When Ru substituting for Co in MoCoSi (F-43m) (25% Ru) is calculated with r²SCAN, the M_tot per cell is 2.29 μB and the largest single-site spin moment (m_max) is 0.396 μB.
We ran PBE on Ga3Al2PSbAs3 (Cm) and found that its directionally averaged hole effective mass (harmonic mean) is 0.143 m0 and its mixing enthalpy with respect to Cm Ga3Al2PAs4 and Cm Ga3Al2PSb4 is 21.36 meV/atom.
We ran PBEsol on a (11-20) slab of FeCoNi (P3m1) (film 6.2 angstroms in thickness) and found that its D(E) averaged from about 0.2 eV below to about 0.2 eV above EF is 1.195 states/eV per atom, its DOS spin polarization near EF is -71.91 % and its largest single-site spin moment (m_max) is 2.888 μB.
We ran LAK on neutral H at an interstitial site in In2GaAs3 (P3m1) (calculated in a cell of 24 atoms) and found that its calculated largest energy gap near the Fermi level is 0.394 eV and its calculated occupied-unoccupied gap is 0.000 eV.
When a neutral I monovacancy in Li2ClI (R-3m) (28-atom simulation cell, with respect to the elemental phases) is calculated with PBE, the defect formation enthalpy ΔHf is 3.2 eV.
We ran PBEsol on a neutral Sn monovacancy (site 1 of 3) in PbSnSe2 (P1) (calculated in a cell of 24 atoms) and found that its mean outward displacement of first-shell atoms from the defect site is 0.084 Å and its maximum host-atom displacement Δr_max is 0.189 Å.
We ran revPBE on Ta2ZrN3 (P-6m2) and found that its D(E) averaged from about 0.4 eV below to about 0.4 eV above EF is 0.369 states/eV per atom.
We ran SevenNet-l3i5 (machine-learned potential) on Cs6Cu2SO (P-3m1) (remark: doubtful: the cell and its end members may not have kept one structure) and found that its mixing enthalpy with respect to P63/mmc Cs3CuO and P63/mmc Cs3CuS is -10.41 meV/atom.
When neutral antisite Sc on the Al sublattice in Sc3AlN4 (C2/m) (calculated in a cell of 32 atoms) is calculated with AM05, the calculated occupied-unoccupied gap is 0.058 eV.
We ran GW (G0W0 from PBE) on InGaAl2S6 (R3) and found that its calculated energy band gap is 2.6 eV.
When a neutral Mo-on-Ta antisite (next to 2 Mo and 6 Ta) in TaMo (R-3m) (32-atom cell, Ta-rich) is calculated with r²SCAN, the defect formation enthalpy ΔHf is -0.2 eV.
We ran PBEsol on neutral antisite Pb on the Sn sublattice in BaPbSn2O6 (Amm2) (30-atom simulation cell, with respect to the elemental phases) and found that its defect formation enthalpy ΔHf is 2.9 eV.
We ran r2SCAN+rVV10 on an atomically thin sheet of plumbous bromide (P63mc) (3-layer slab) (remark: doubtful) and found that its IP is 7.1 eV.
When a neutral lattice vacancy in fcc elemental potassium (27-atom simulation cell, with respect to the elemental phases) is calculated with PBEsol, the defect formation enthalpy ΔHf is 0.3 eV. Experimentally, K (bcc, Im-3m) has a vacancy formation energy of 0.34 eV.
When Sb substituting for Mg in MgO (Fm-3m) (1 in 16) is calculated with r2SCAN+rVV10, the M_tot per cell is 1 μB and the largest single-site spin moment (m_max) is 0.244 μB.
We ran AM05 on GeSb2Se4 (R3m) and found that its calculated lowest direct bandgap is 0.454 eV.
We ran PBE on the (110) surface of rock-salt KCl (Fm-3m) (6.8 Å film) and found that its IP is 5.6 eV. When KCl (Fm-3m) is measured, the ionisation energy is 8.6 eV (slow-electron absorption).
When neutral antisite S on the Sn sublattice (next to 6 S) in Sn4S7Se (R3m) (24-atom simulation cell, with respect to the elemental phases) is calculated with PET-OMAD-S (machine-learned potential), the defect formation enthalpy ΔHf is 2.7 eV.
When Li2N2SO5 (C2) is calculated with LDA, the mean atomic volume is 11 Å^3/atom.
We ran optB88-vdW on an atomically thin sheet of SnSSe (P3m1) (2-layer slab) and found that its energy of cleavage is 0.4 J m-2.
We ran PBE on the (10-10) surface of NiAs-type CrSb (P63/mmc) (10.4 Å film) and found that its E_surf is 0.9 J m-2.
When a neutral Zr vacancy in ZrWN2 (P-6m2) (32-atom cell) is calculated with BLYP, the D(E) averaged from about 0.4 eV below to about 0.4 eV above EF is 0.406 states/eV per atom.
We ran PBEsol on a (110) slab of Ag3Br2I (I4/mmm) (film 11.6 angstroms in thickness) and found that its E_surf is 0.1 J m-2.
When a neutral Mo monovacancy (site 3 of 3) in NbMo3Se8 (Pmm2) (24-atom simulation cell, with respect to the elemental phases) is calculated with PET-OMat-S (machine-learned potential) (remark: doubtful: it includes the strain energy of another functional's geometry), the defect formation enthalpy ΔHf is 4.9 eV.